When MgGa2HfO6 (R3) is calculated with r2SCAN, the mass per unit volume is 6.941 g/cm3, the average nearest-neighbor distance is 1.948 Å, the unit cell dimension a is 5.135 Å, the c is 13.78 Å and the mean distance between the hafnium site and the 6 closest atoms is 2.092 Å.
We ran DD-RSH-CAM on SrAs₂S₄ (No. 1) and found that its computed energy band gap is 2.58 eV.
We ran PBEsol on BeCd₂Zn₅Se₈ (No. 160) and found that its ΘD (elastic) is 251.6 K.
We ran OFR2 on KSeO₄ (No. 2) and found that its formation energy per atom is -0.95 eV per atom.
We ran SevenNet-0+D3(BJ) (machine-learned potential) on alpha-N (No. 205) (under 3 GPa pressure) (remark: doubtful: the result may have an error that comes from the set-up or the analysis) and found that its lowest zone-center optical phonon frequency (negative if imaginary) is 71.93 1/cm.
When Sn₂TaSe₄Te₂ (No. 12) (+1% biaxial strain parallel to (001)) is calculated with LDA, the DOS near EF (about ±0.2 eV) is 0.437 states/eV per atom, the ΔE vs. the undeformed cell is 1.031 meV atom⁻¹ and the mean biaxial stress (tension positive) is 0.598 GPa.
In the lab, Ba3SnO (Pm-3m) shows a volume of 32.34 Å³/atom (diffraction). We ran AM05 on antiperovskite Ba₃SnO (No. 221) and found that its atomic volume is 32.1 A^3/atom.
We ran r²SCAN+SOC on HfPdAgAl (No. 216) and found that its atomic volume is 16.9 A^3/atom.
When CdSbAs (No. 156) is calculated with mBEEF, the DOS near EF (about ±0.2 eV) is 0.361 states/eV per atom and the mean Fermi velocity ⟨vF⟩ is 8.378 10⁵ m/s.
When RuB (No. 187) (+2.4% biaxial strain parallel to (112̄0)) is calculated with rev-vdW-DF2 (remark: without LO-TO splitting), the highest Γ-point phonon frequency is 505 1/cm.
When ordered Ga₀.₆Al₀.₄P₀.₄Sb₀.₆ (No. 160) is calculated with PET-MAD-S 1.6 (machine-learned potential) (remark: without LO-TO splitting), the highest Γ-point phonon frequency is 428 1/cm.
When NbPdSi (No. 189) is calculated with r2SCAN (remark: doubtful), the phonon-limited basal-plane resistivity at 300 K is 287.0 uOhm cm, the c-axis resistivity due to electron-phonon scattering at 300 K is 203.6 uOhm cm, the e-ph coupling constant is 2.555 and the electronic mean free path at T = 300 K is 1.041 nm.
When Na3TaSe3S (Cm) is calculated with PET-OMAD-S (machine-learned potential) (remark: without LO-TO splitting), the highest Γ-point phonon frequency is 412 1/cm.
We ran PBEsol on GaTaO₄ (No. 109) and found that its harmonic average of the effective mass of holes over crystal directions is 1.949 m₀, its Voigt–Reuss–Hill shear modulus is 100.5 GPa, its Hill Young's modulus EH is 261.9 GPa, its C11 is 431.8 GPa and its C12 is 48.31 GPa.
When Lu2GaAl2N5 (I-4m2) is calculated with PBEsol, the atomic volume is 12.9 A^3/atom.
Experiment gives CaAgSb (Pnma) a hole mass of 0.5 m_e (polycrystal, 323 K, Seebeck and Hall data). We ran r2SCAN on CaAgSb (No. 186) and found that its harmonic average of the effective mass of holes over crystal directions is 0.210 m₀.
When RbCrSe₂ (No. 119) is calculated with HSE06, the formation energy per atom is -0.80 eV per atom.
We ran r2SCAN on Na2SnGeCl6 (R3) (-1.5% uniaxial strain along [1-100]) and found that its total (electronic + ionic) dielectric constant is 5.3.
When ordered LiScSe₁.₅Te₀.₅ (No. 5) is calculated with PET-MAD-S 1.6 (machine-learned potential), the bulk modulus is 29 GPa.
We ran PET-MAD-S 1.6 (machine-learned potential) on YZrNb₂Ge₂ (No. 99) and found that its C11 is 131.2 GPa, its C12 is 134.8 GPa, its C13 is 59.88 GPa, its C33 is 189.1 GPa and its C44 is 69.95 GPa.
In experiments on unstrained Ga2O3 (C2/m), the volume is 10.44 Å³/atom (273 K, diffraction). We ran r2SCAN on Ga₂O₃ (No. 160) (-0.5% biaxial strain parallel to (0001)) and found that its atomic volume is 10.2 A^3/atom.
We ran AM05 on ordered In₀.₂₅Al₀.₇₅P₀.₅Sb₀.₅ (No. 115) and found that its harmonic average of the effective mass of holes over crystal directions is 0.203 m₀.
We ran revTPSS on Sc₂Y (No. 139) and found that its atomic volume is 26.5 A^3/atom.
When TaIr₅ (No. 65) (+1.5% biaxial strain parallel to (001)) is calculated with HSE06, the DOS near EF (about ±0.2 eV) is 0.395 states/eV per atom, the ΔE vs. the undeformed cell is 12.70 meV atom⁻¹ and the mean biaxial stress (tension positive) is 9.117 GPa.
We ran r2SCAN on NaBa₄CuC₂O₁₀ (No. 121) and found that its lowest zone-center optical phonon frequency (negative if imaginary) is 39.64 1/cm, its average high-frequency dielectric constant is 3.498, its mean long-wavelength refractive index is 1.870 and its signed birefringence (nε − nω) is -0.068.
When RuSi₂Al₆ (No. 189) (lattice fixed to that of RuGa₂Al₆) is calculated with HSEsol (remark: doubtful), the DOS near EF (about ±0.2 eV) is 0.314 states/eV per atom.
When NbNi₃ (No. 194) is calculated with MACE-MPA-0 (machine-learned potential), the bulk modulus is 226 GPa.
We ran PBEsol on HfSn₃O₈ (No. 21) and found that its atomic volume is 13.8 A^3/atom.
When ordered In₁.₅Ga₀.₅NAs (No. 8) (+1% biaxial strain parallel to (010)) is calculated with PET-MAD-S 1.6+D3(BJ) (machine-learned potential), the atomic volume is 19.9 A^3/atom.
We ran GFN1-xTB (tight binding) on ordered Sn₀.₂Ge₀.₆Si₀.₂ (No. 44) and found that its atomic volume is 25.2 A^3/atom.
Experiment gives InAsO4 (phase not stated) a formation enthalpy of -233.8 kcal/mol, or -1.69 eV/atom (298 K). We ran HSE06 on InAsO4 (I41/a) and found that its formation energy per atom is -1.42 eV per atom.
When ordered In₀.₂Ga₀.₄Al₀.₄N (No. 8) is calculated with r2SCAN (remark: without LO-TO splitting), the highest Γ-point phonon frequency is 757 1/cm.